{"formula": "BaSrZr2O6", "sg": "Pmm2", "case": "-3% uniaxial strain along [001]", "xc": "DFT-PBEsol", "remark": "doubtful", "hole mass (harmonic mean over directions) [m_e]": 1.239}
{"formula": "RuNiSi4", "sg": "R-3m", "case": "P = 7.5 GPa", "xc": "DFT-PBE", "volume [Å³/atom]": 13.7}
{"formula": "Li2NbBiO6", "sg": "R-3", "case": "+1.5% [0001] uniaxial strain, lateral dimensions fixed", "xc": "PBE0@PBE", "calculated smallest direct gap [eV]": 3.869}
{"formula": "ordered Ta1.5Nb1.5Sn", "sg": "Pmm2", "case": "uniaxial strain ∥ [100]: -1%", "xc": "DFT-PBEsol", "density of states within about 0.2 eV of the Fermi level [states/eV per atom]": 1.116, "energy relative to the unstrained cell [meV/atom]": 1.326, "uniaxial stress, positive in tension [GPa]": -2.706}
{"formula": "Pb2ZrSnO6", "sg": "I4/m", "xc": "DFT-PBEsol", "hole mass (harmonic mean over directions) [m_e]": 0.813}
{"formula": "marcasite FeS2", "sg": "Pnnm", "case": "+0.8% uniaxial strain along [001]", "xc": "DFT (LDA)", "lowest optical phonon at the zone centre (negative if imaginary) [cm⁻¹]": 212.2}
{"formula": "HgCuSTe", "sg": "P3m1", "xc": "PBE+D4", "volume [Å³/atom]": 24.9}
{"formula": "Li2Fe3TeO8", "sg": "P63mc", "case": "P = 1.5 GPa", "xc": "DFT-PBEsol", "net magnetic moment [μB/atom]": 0.86}
{"formula": "ordered InSe0.75S0.25", "sg": "P3m1", "case": "ε_biax = +2% in the (0001) plane", "xc": "PBE+D3(BJ)", "strain normal to the (0001) plane [%]": -1.418}
{"formula": "Zr2NbVSi4", "sg": "Pmmm", "xc": "DFT (LDA)", "remark": "doubtful: it includes the strain energy of another functional's geometry", "formation energy [eV/atom]": -0.41}
{"formula": "WS2", "case": "sheet, +1.5% uniaxial strain along a shortest lattice vector", "xc": "DFT-PBE", "mean distance to the nearest neighbour [Å]": 2.415, "height between the outermost atoms [Å]": 3.130, "shortest distance from S to its first shell of neighbours [Å]": 2.415, "longest distance from S to its first shell of neighbours [Å]": 2.428, "transverse strain in the plane [%]": -0.327}
{"formula": "Li2RhPtGa4", "sg": "R-3m", "case": "ε_biax = -1% in the (0001) plane", "xc": "CHGNet 0.3.0 (machine-learned potential)", "energy relative to the unstrained cell [meV/atom]": 0.576, "mean in-plane stress, positive in tension [GPa]": -0.600}
{"formula": "zinc-blende InAs", "sg": "F-43m", "case": "-2.4% biaxial strain in the (001) plane, other dimensions held", "xc": "DFT-PBE", "calculated band gap [eV]": 0.00, "experiment": "unstrained InAs (zinc blende, F-43m): band gap = 0.36 eV"}
{"formula": "rocksalt NbN", "xc": "DFT-PBEsol", "volume [Å³/atom]": 10.5, "experiment": "volume = 10.50 Å³/atom (diffraction)"}
{"formula": "HfF2I2", "sg": "Cmmm", "case": "P = 0.5 GPa", "xc": "HSE06@PBE", "calculated smallest direct gap [eV]": 2.909}
{"formula": "cubic RbCdF3", "sg": "Pm-3m", "xc": "BLYP", "volume [Å³/atom]": 18.8}
{"formula": "Ti4Al2CN", "sg": "P-3m1", "xc": "DFT-PBE", "density of states within about 0.2 eV of the Fermi level [states/eV per atom]": 0.442}
{"formula": "MoC2", "sg": "P6222", "xc": "DFT-PBEsol", "lowest optical phonon at the zone centre (negative if imaginary) [cm⁻¹]": -458.9}
{"formula": "MoSiC2", "sg": "P63mc", "case": "ε_biax = +1% in the (10-10) plane", "xc": "DFT-PBEsol", "density of states within about 0.2 eV of the Fermi level [states/eV per atom]": 0.361, "energy relative to the unstrained cell [meV/atom]": 3.135, "mean in-plane stress, positive in tension [GPa]": 4.367}
{"formula": "ZrAsBr", "case": "sheet, +1% biaxial strain in its plane", "xc": "DFT-HSE06", "calculated band gap [eV]": 2.61}
{"formula": "Ti4CN3", "sg": "Cmmm", "case": "+2% (001) biaxial strain, out-of-plane dimension fixed", "xc": "LDA (VWN)", "density of states within about 0.2 eV of the Fermi level [states/eV per atom]": 0.382}
{"formula": "Pb2Cd2SnTe5", "sg": "R3m", "case": "+1.5% biaxial strain in the (0001) plane, other dimensions held", "xc": "DFT-PBEsol", "energy relative to the unstrained cell [meV/atom]": 4.143, "mean in-plane stress, positive in tension [GPa]": 1.519}
{"formula": "CsCl-type ZnLa", "xc": "DFT-r2SCAN", "remark": "without LO-TO splitting", "highest zone-center phonon frequency [cm-1]": 116}
{"formula": "ordered Mg3P0.5As1.5", "sg": "R-3m", "xc": "HSE03", "calculated smallest direct gap [eV]": 1.298}